We ran r2SCAN on the (110) surface of Ga2SbAs in I-42d and found that its surface formation energy is 0.62 J m-2.
When the (101) facet of Fe4CoGa in P4/mmm is calculated with r2SCAN, the vacuum work function is 4.04 eV.
We ran G0W0 from HSE06 on MnO2 in I4/m and found that its G0W0/HSE06 lowest spin-allowed direct bandgap is 3.31 eV, its exchange splitting of the conduction band minimum from G0W0 on top of HSE06 is 0.00 eV, its bandgap from single-shot GW on top of HSE06 is 3.22 eV and its splitting between majority- and minority-spin valence band edges in HSE06-based G0W0 is 0.00 eV. Experimentally, it has a band gap of 1.3 eV (α).
When Co3InC in Pm-3m is calculated with r2SCAN, the magnetic moment is 0.60 μB per atom.
We ran r2SCAN on the (110) facet of ZB InP and found that its ionization energy is 5.40 eV. Measurements on it find an ionisation energy of 5.85 eV ((110) face, photoemission).
When orthorhombic KClO4 is calculated with r2SCAN, the mean atomic volume is 14.9 A^3/atom. Experiment gives it a volume of 14.80 Å³/atom (120 K, diffraction).
We ran HSE06 on tetragonal rutile SnO2 and found that its E_form is -1.69 eV per atom. As measured, it has a formation enthalpy of -138.8 kcal/mol, or -2.006 eV/atom (rutile).
When Ba2IrN2 in I4/mmm is calculated with r2SCAN, the site magnetic moment (max.) is 0.18 μB, the saturation magnetization is 0.07 T and the Fermi-level spin polarization magnitude is 25 %.
We ran HSE06 on ordered Ba0.75Sr0.25O in Pm-3m and found that its theoretical smallest direct gap is 3.46 eV and its theoretical band gap including spin-orbit coupling is 3.36 eV.
When Sc2Ti2O7 in Fd-3m is calculated with r2SCAN, the B0 is 211 GPa.
We ran r2SCAN+rVV10 on CaSb2F8 in C2/m and found that its mean atomic volume is 15.5 A^3/atom.
When Ba4Bi2O in I4mm is calculated with r2SCAN+rVV10, the crystal density is 6.29 g cm⁻³, the decomposition energy (negative if stable) is -60 meV per atom and the cohesive energy is 4.14 eV per atom.
When pyrochlore Lu2V2O7 is calculated with derived from the RPA on the spins' coupling (on r2SCAN+U's orbitals) (remark: too small to rank the orders), the RPA energy of the ferromagnetic state relative to the most stable antiparallel order is -3.6 meV per magnetic atom.
We ran r2SCAN+U on Li3Ni5O10 in P1 and found that its crystal density is 4.76 g cm⁻³ and its decomposition energy (negative if stable) is 40 meV per atom.
We ran HSE06 on Mn2Fe3Cr(PO4)6 in P1 and found that its magnetic moment is 0.06 μB per atom.
We ran r2SCAN on the (103) surface of Mn2CoSn in Imm2 and found that its surface formation energy is 1.12 J m-2.
When LaMn2P2 in I4/mmm is calculated with r2SCAN, the site magnetic moment (max.) is 3.48 μB, the saturation magnetization is 0.00 T, the Fermi-level spin polarization magnitude is 0.00 % and the energetic preference for ferromagnetism over the lowest-lying alternative ordering is -202 meV per magnetic atom.
When HfAs2 in Pnma is calculated with the RPA on formation and cohesion (on r2SCAN's orbitals), the E_coh (RPA) is 4.80 eV per atom and the ACFDT-RPA formation energy is -0.80 eV per atom.
We ran r2SCAN+U+rVV10 on Pr2CuFeO6 in P2_1/c and found that its E_form is -2.53 eV per atom.
We ran r2SCAN on Y2GeP in Cmcm and found that its crystal density is 5.08 g cm⁻³, its decomposition energy (negative if stable) is 8 meV per atom, its cohesive energy is 5.29 eV per atom and its electronic DOS g(EF) is 0.32 per eV per atom.
When ScZr3N4 in Pm-3m is calculated with r2SCAN, the direction-averaged CLTE at room temperature (full QHA with r2SCAN) is 6.8 ppm/K and the percentage of the positive CTE contribution offset by negative-Grüneisen modes at room temperature (r2SCAN) is 0.00 %.
We ran r2SCAN on the (150) facet of Ti2AsH in Cmcm and found that its vacuum work function is 3.91 eV.
When the (110) facet of FeCo4Ni4 in I4/mmm is calculated with r2SCAN, the vacuum work function is 4.49 eV.
When In2TeS2 in I4_1md is calculated with HSE06, the theoretical energy gap is 2.51 eV.